First-principles data

We ran HSE on CaIr2SiGe [I4mm, No. 107] and found that its volume is 17.2 Å³/atom.
When Bi4SeS3Te2 [Pm, No. 6] is calculated with DFT-LDA, the mean electron effective mass is 0.17 m_e.
We ran PET-OMat-S (machine-learned potential) on the cesium yttrium indium bromide CsYIn2Br6 [R3, No. 146] and found that its volume is 43.0 Å³/atom.
We ran HSE on Ta2Nb2Pt intermetallic [Cm, No. 8] (under uniaxial strain of +3.6% in the [010] direction, other dimensions fixed) and found that its density of states within about 0.2 eV of the Fermi level is 0.624 states/eV per atom, its energy relative to the unstrained cell is 19.75 meV/atom and its uniaxial stress, positive in tension is 9.894 GPa.
When InAl3As2SbP [Pm] (on the lattice of InGa3As2SbP) is calculated with PET-MAD-S 1.6 (machine-learned potential) (remark: without LO-TO splitting), the highest zone-center phonon frequency is 374 cm-1.
When the magnesium vanadium oxide MgV2O6 [C2/m, No. 12] (under biaxial strain of -0.8% in the (010) plane) is calculated with r²SCAN (remark: without LO-TO splitting), the highest zone-center phonon frequency is 1017 cm-1. Experiment gives unstrained MgV2O6 (C2/m) a highest zone-centre phonon of 925 cm⁻¹ (powder, Raman).
When the yttrium gallium carbide Y3GaC [Pm-3m, No. 221] is calculated with HSE (remark: doubtful: differences from other cells or methods may come from unequal k-meshes, smearings or other settings; without LO-TO splitting), the highest zone-center phonon frequency is 360 cm-1.
We ran PET-MAD-S 1.6 (machine-learned potential) on zinc-blende ZnS [F-43m, No. 216] (under biaxial strain of -0.8% in the (110) plane) and found that its volume is 19.4 Å³/atom. In experiments on unstrained ZnS (F-43m), the volume is 19.84 Å³/atom (diffraction).